Simulation summary

r2SCAN gives BaTa2O6 (C2/m) a volume of 15.7 Å³/atom.
B3LYP predicts that tetragonal TaAs (tantalum arsenide) (I4₁md) has a volume of 17.9 Å³/atom.
rVV10 predicts that orthorhombic ordered WSe₁.₅Te₀.₅ (Imm2) has a volume of 22.8 Å³/atom.
PBEsol predicts that Au2AgAl (P4/mmm) has a volume of 16.3 Å³/atom.
HSE06 predicts that Ga5PAs4 (I-4m2) has a volume of 22.4 Å³/atom.
PBEsol gives cubic Mg₆GeO₈ (Fm3̄m) (at 3 GPa) a volume of 9.7 Å³/atom.
PBEsol+D3(BJ) predicts that tetragonal ordered Cs₁.₅Rb₀.₅Te (P4̄m2) has a volume of 51.8 Å³/atom.
PBEsol predicts that monoclinic Rb₆Cl₂IBr₃ (C2) has a volume of 39.8 Å³/atom.
PBEsol predicts that rhombohedral V₂InN (R3̄m) has a volume of 12.9 Å³/atom.
SevenNet-l3i5 (machine-learned potential) predicts that cubic CsLi₂Sb (Fm3̄m) has a volume of 28.4 Å³/atom.
PET-OMat-S+D3(BJ) (machine-learned potential) predicts that rhombohedral Li₇TaO₆ (R3) (+1.2% biaxial strain in the (0001) plane) has a volume of 9.2 Å³/atom.
r2SCAN predicts that rhombohedral CsGeF₃ (R3c) has a volume of 21.9 Å³/atom.
PET-OMAD-S (machine-learned potential) gives orthorhombic SiC (silicon carbide) (I2₁2₁2₁) (-1% biaxial strain in the (001) plane) a volume of 10.8 Å³/atom. As measured, unstrained SiC (R3m) has a volume of 10.33 Å³/atom (diffraction).
PET-OMat-S (machine-learned potential) gives rock-salt SnTe (Fm-3m) (+2% biaxial strain in the (111) plane) a volume of 33.4 Å³/atom. In experiments on unstrained SnTe (Fm-3m), the volume is 31.45 Å³/atom (diffraction).
WC predicts that beta-PtO2 (Pnnm) (-4.5% uniaxial strain along [001]) has a volume of 10.5 Å³/atom.
rVV10 gives trigonal HfZr₂Se₃Te₃ (P3m1) (at 3 GPa) a volume of 26.5 Å³/atom.